Formula  Space group  System  Method  Remark  Result  expt.
Fe2PtNi  Pmmm  (110) surface plane, 8.5 Å film  WC  -  net moment 1.7 μB/atom  -
Rb2SnBr2I4  Imm2  -  DFT (r2SCAN)  -  calculated band gap 0.7 eV  -
AlBN2  P3m1  (11-20) surface plane, 8.6 Å film  DFT-PBEsol  -  ionization energy 5.2 eV  -
ordered Hf0.25Zr0.25Ti0.5N  I-4m2  -  DFT-PBEsol  -  density of states within about 0.4 eV of the Fermi level 0.394 states/eV per atom  -
ReAg2Cl6  R-3  -  hybrid DFT (HSE06)  doubtful  calculated widest gap near the Fermi level 2.066 eV; calculated gap between filled and empty levels 2.066 eV; largest spin moment on one atom 1.873 μB  -
R8 Si  -  neutral V(Si) center (site 1 of 2), under -1% of biaxial strain in the (0001) plane, 32-atom cell, from the pure elements  DFT-PBE  doubtful: it includes the strain energy of another functional's geometry  defect formation energy 2.2 eV  -
corundum-type In2O3  -  (0001) surface plane, 12.1 Å film  HSE06@PBE  -  calculated smallest direct gap 2.681 eV  In2O3 (Ia-3): optical gap = 3.75 eV (direct, undoped)
Fe3Ni5  Amm2  -  LAK  doubtful: it includes the strain energy of another functional's geometry  energy of formation 0.0 eV/atom  -
ordered W0.5Mo0.5SSe  Pm  -  HSE06@PBE  -  calculated smallest direct gap 1.900 eV  W0.5Mo0.5SSe (alloy, P63/mmc): optical gap = 1.74 eV (nanostructure, UV-Vis absorbance)
GdScO3  Pnma  (001) surface plane, 8.2 Å film  MACE-MPA-0+D3(BJ) (machine-learned potential)  -  surface energy 1.8 J/m2  -
ordered GeS0.5Se1.5  -  neutral V(Se) center (site 1 of 3) in a sheet, 36-atom cell  PBE+D3(BJ)  -  density of states within about 0.4 eV of the Fermi level 0.221 states/eV per atom  -
InPb4Te5  I4/mmm  (110) surface, 9.6 Å film  DFT-PBEsol  -  surface energy 0.3 J/m2  -